{"compound": "ZnSnO2", "space_group": "P4mm", "method": "PBEsol+D3", "remark": "doubtful: it includes the strain energy of another functional's geometry", "E_form [eV/atom]": -1.17}
{"compound": "NbSi4C3Ge2", "space_group": "P3m1", "method": "SCAN", "density of states within about 0.2 eV of the Fermi energy [states/eV per atom]": 0.349}
{"compound": "Co2ZrSi2", "space_group": "I4/mmm", "system": "(001)-plane biaxial strain: +3%", "method": "PBEsol", "lattice constant a [Å]": 3.814, "c [Å]": 9.352, "crystal density [g cm⁻³]": 6.475, "nearest-neighbor distance averaged over all atoms [Å]": 2.378, "min. Co–1NN distance [Å]": 2.237, "maximum first-shell bond length around cobalt [Å]": 2.237}
{"compound": "bridgmanite (MgSiO3)", "space_group": "Pnma", "system": "ε_[100] = +1.5%, uniaxial", "measured": "unstrained MgSiO3 (enstatite, Pbca): band gap = 8.8 eV (300 K, normal-incidence specular reflectance)", "method": "HSE06@PBE", "computed Eg (direct) [eV]": 7.741}
{"compound": "rhombohedral BaTiO3", "space_group": "R3m", "system": "ε_[0001] = -1.5%, uniaxial", "measured": "unstrained BaTiO3 (P4mm): smallest direct gap = 3.05 eV (298 K, optical absorption)", "method": "PBE0", "computed Eg (direct) [eV]": 4.719}
{"compound": "TaVO5", "space_group": "Pmm2", "system": "with the lattice vectors of TaNbO5", "method": "PBEsol", "nearest-neighbor distance averaged over all atoms [Å]": 1.843, "mean distance d_avg of the 6 nearest atoms from the V site [Å]": 1.974}
{"compound": "Sc4AlN5", "space_group": "R-3m", "system": "+1.2% shear strain between [11-20] and [1-100]", "method": "SevenNet-0+D3(BJ) (machine-learned potential)", "energy difference ΔE with respect to the unstrained lattice [meV per atom]": 0.514, "stress in shear [GPa]": 1.301}
{"compound": "NaCl-type LaTe", "measured": "volume = 32.91 Å³/atom (diffraction)", "method": "PBE", "mean atomic volume [Å³/atom]": 34.2}
{"compound": "Mg3CTe", "space_group": "Pm-3m", "system": "(001)-plane biaxial strain: -0.8%", "method": "PBEsol", "remark": "without LO-TO splitting", "highest-frequency Γ mode without LO–TO splitting [cm⁻¹]": 542}
{"compound": "SiGa", "space_group": "I-4m2", "method": "PBE", "density of states within about 0.2 eV of the Fermi energy [states/eV per atom]": 0.460, "mean Fermi speed [10⁵ m/s]": 11.09}
{"compound": "HfNb2VC4", "space_group": "R3m", "system": "(0001)-plane biaxial strain: +1%", "method": "rev-vdW-DF2", "density of states within about 0.2 eV of the Fermi energy [states/eV per atom]": 0.430, "energy difference ΔE with respect to the unstrained lattice [meV per atom]": 3.942, "mean biaxial stress (tension positive) [GPa]": 5.472}
{"compound": "In2Ga2AlSb5", "space_group": "R3m", "method": "r2SCAN", "mean atomic volume [Å³/atom]": 31.5}
{"compound": "rock-salt HfC", "space_group": "Fm-3m", "measured": "density = 12.7 g/cm³ (cubic), a = 4.635 Å", "method": "PBEsol", "crystal density [g cm⁻³]": 12.91, "nearest-neighbor distance averaged over all atoms [Å]": 2.306, "lattice constant a [Å]": 4.611, "mean distance d_avg of the 6 nearest atoms from the Hf site [Å]": 2.306}
{"compound": "W2Mo2S5Te3", "space_group": "Cm", "system": "(010)-plane biaxial strain: -1.5%", "method": "LDA", "computed electronic band gap [eV]": 0.88}
{"compound": "ZrMoN2", "space_group": "R-3m", "system": "at p = 20 GPa", "method": "TPSS", "density of states within about 0.2 eV of the Fermi energy [states/eV per atom]": 0.486, "mean Fermi speed [10⁵ m/s]": 5.168}
{"compound": "HfNbN2", "space_group": "P4/mmm", "system": "on the lattice of HfZrN2", "method": "PBEsol", "computed electronic band gap [eV]": 0.00}
{"compound": "TaIrO4", "space_group": "P21/c", "system": "at 5 GPa", "method": "PBEsol", "remark": "doubtful: the gap is so narrow that the bands may be inverted", "directionally averaged hole effective mass (harmonic mean) [m0]": 0.980}
{"compound": "TiTaGe2Si2", "space_group": "F222", "method": "PBEsol", "E_form [eV/atom]": -0.50}
{"compound": "InGa2AlSe4", "space_group": "P3m1", "method": "PBE+D3(BJ)", "lattice constant a [Å]": 3.820, "c [Å]": 32.47, "crystal density [g cm⁻³]": 4.833, "nearest-neighbor distance averaged over all atoms [Å]": 2.513, "min. In–1NN distance [Å]": 2.615, "maximum first-shell bond length around indium [Å]": 2.656}
{"compound": "ZrPtS2Se2", "system": "sheet, +0.75% uniaxial strain in its plane, at right angles to a shortest lattice vector", "method": "TPSS", "remark": "doubtful", "E_vac − E_CBM [eV]": 4.79}
{"compound": "211 MAX phase Nb2AlC", "system": "(0001)-plane biaxial strain: -1.5%", "measured": "unstrained Nb2AlC (P63/mmc): a = 3.107, c = 13.888 Å (polycrystal, aluminium-poor samples), density = 6.5 g/cm³", "method": "PBE", "lattice constant a [Å]": 3.069, "c [Å]": 14.10, "crystal density [g cm⁻³]": 6.492, "nearest-neighbor distance averaged over all atoms [Å]": 2.350, "min. Nb–1NN distance [Å]": 2.175, "maximum first-shell bond length around niobium [Å]": 2.175}
{"compound": "chalcopyrite CuAlS2", "system": "with the lattice vectors of CuGaS2", "measured": "unstrained CuAlS2 (I-42d): hole mass = 1.1 m_e (single crystal, heavy holes, topmost valence band V1, from exciton translation mass 1.0-1.3, exciton reflectivity analysis)", "method": "PBE", "directionally averaged hole effective mass (harmonic mean) [m0]": 0.668}
{"compound": "SnCdO2", "space_group": "Imma", "method": "rev-vdW-DF2", "mean atomic volume [Å³/atom]": 17.4}
{"compound": "Ge3Sn", "space_group": "P2_1/m", "method": "r2SCAN", "mean atomic volume [Å³/atom]": 25.8}
{"compound": "PdPtCu6", "space_group": "Fm-3m", "method": "PBE", "DOS at the Fermi level [states/eV per atom]": 0.406}
{"compound": "Li2GeO3", "space_group": "Cmc2_1", "measured": "volume = 10.66 Å³/atom (diffraction)", "method": "PBEsol", "mean atomic volume [Å³/atom]": 10.6}
{"compound": "RbYAl8", "space_group": "C2/m", "method": "PET-OMAD-S (machine-learned potential)", "Hill shear modulus [GPa]": 22.71, "VRH Young's modulus [GPa]": 60.04}
{"compound": "Ni5Ga3Ge2", "space_group": "Cmcm", "method": "PBE", "mean atomic volume [Å³/atom]": 13.2}
{"compound": "LiLa2ZnIn2", "space_group": "P-6m2", "method": "PET-OMat-S (machine-learned potential)", "E_form [eV/atom]": -0.40}
{"compound": "CuFeI4", "space_group": "Cm", "method": "LDA", "remark": "doubtful", "Hill shear modulus [GPa]": 12.75, "VRH Young's modulus [GPa]": 33.27, "Poisson's ratio νH in the Hill approximation": 0.304}
{"compound": "Li2SbNbO6", "space_group": "R3", "method": "MACE-MPA-0 (machine-learned potential)", "mean atomic volume [Å³/atom]": 11.8}
{"compound": "Li2TiMoO6", "space_group": "R3", "method": "PBE", "directionally averaged hole effective mass (harmonic mean) [m0]": 2.088}